mBEEF gives the (10-11) BaBi2O6 surface (P-31m) (t_film = 14.8 Å) a calculated smallest direct gap of 1.657 eV. Experiment gives bulk BaBi2O6 (P-31m) a band gap of 2.6 eV (powder, 295 K, diffuse reflectance).
DFT (r2SCAN) predicts that the (100) surface of AgTlI2 (I4/mcm) (8.2 Å film) has a calculated smallest direct gap of 2.025 eV.
GW (G0W0 from PBEsol) gives the (100) surface of MgSbSe2I (C2/m) (6.6 Å film) a calculated smallest direct gap of 2.428 eV.
HISS gives the (100) surface of BaMgBiH (P4/nmm) (7.1 Å film) a calculated smallest direct gap of 1.428 eV.
DFT (PBEsol) gives Sr6S5Se (C2/m) a calculated smallest direct gap of 2.681 eV.
HSE03 predicts that the (110) facet of strontium pyroniobate (Sr2Nb2O7) (C2/m) (t_film = 11.2 Å) has a calculated smallest direct gap of 5.436 eV. When bulk Sr2Nb2O7 (layered perovskite, Cmc21) is measured, the band gap is 3.9 eV.
HISS predicts that the (0001) surface of MgZrO3 (R-3) (9.4 Å film) has a calculated smallest direct gap of 6.537 eV.
DFT (r2SCAN) predicts that the (010) CdHg2Zn2Se5 surface (Imm2) (t_film = 8.3 Å) has a calculated smallest direct gap of 1.185 eV.